In experiments on NaAuS2O8 (P21/c), the volume is 13.67 Å³/atom (diffraction). When NaAuS2O8 (No. 14) is calculated with r2SCAN, the average volume per atom is 14 Å^3/atom.
When Ga2ZnIr3 (No. 123) is calculated with a learned potential, at 300 K with vibrations, on a structure that the potential relaxed and DFT didn't, the MLIP atomic volume at 300 K with phonon contributions is 13.73 Å^3/atom.
We ran r2SCAN, from the optical spectrum on In6BaSb2 (No. 123) and found that its intraband plasma energy ħω_p is 4.98 eV.
When K2PtAs2 (Cmcm) is calculated with r2SCAN, of the electrons alone, at long wavelengths, the optical birefringence is 0.740 and the index of refraction is 2.510.
We ran r2SCAN on ScCoCa3O6 (No. 167) and found that its formation energy per atom is -3.0 eV atom⁻¹.
When La2ReO5CN (No. 6) is calculated with r2SCAN+rVV10, the largest site-resolved magnetic moment is 0.63 Bohr magnetons, the μ0M is 0.00 T and the energy of the lowest non-ferromagnetic order relative to the ferromagnetic state is -118 meV per magnetic atom.
When D023 Ag3Mg is calculated with PBEsol, the phonon contribution to the resistivity at T = 300 K along the best-conducting axis is 3.02 μΩ cm, the ρ_max/ρ_min over crystal directions is 1.77 and the ρ(300 K) for 8 nm × 8 nm wire is 13.7 μΩ cm.
When Zn2MgTeO6 (No. 146) is calculated with r2SCAN, the net magnetization is 0.0 Bohr magnetons per atom.
In experiments on Be2Ta (Fd-3m), the density is 8.95 g/cm³ (given as specific gravity). We ran PBEsol on cubic Laves phase Be2Ta and found that its crystallographic density Dx is 9.74 g/cm^3 and its N(EF) is 0.56 per eV per atom.
We ran r2SCAN on CaTl4F6 (No. 167) and found that its net magnetization is 0.0 Bohr magnetons per atom.
We ran r2SCAN on Li2In3 (C2/m) and found that its average volume per atom is 21 Å^3/atom.
When KNaTa2O6 (R3m) is calculated with r2SCAN, the net magnetization is 0.0 Bohr magnetons per atom.
When La2TiO4S (Imm2) is calculated with r2SCAN with independent particles and G0W0's gap, where absorption reaches 1 per μm (remark: by direct transitions alone, 0.12 eV above the indirect gap), the threshold energy hν for an absorption coefficient of 1 per micron is 4.80 eV.
Measurements on P0.5As0.5 (alloy, Cmce) find a band gap of 0.26 eV (absorption edge from polarised infrared reflection). We ran HSE06 on AsP (No. 36) and found that its theoretical energy gap is 0.5 eV.
When AlAs is calculated with at 0 K, r2SCAN, the largest component of the clamped Pockels tensor is 1.11 pm/V, the maximum clamped electro-optic figure of merit n³r/ε (ε along the field) is 2.55 pm/V and the maximum clamped electro-optic figure of merit n³r is 26.0 pm/V.
We ran r2SCAN on MnScB2 (No. 62) and found that its largest site-resolved magnetic moment is 2.24 Bohr magnetons, its μ0M is 0.00 T, its abs(P(EF)) is 0.0 % and its energy of the lowest non-ferromagnetic order relative to the ferromagnetic state is -32 meV per magnetic atom.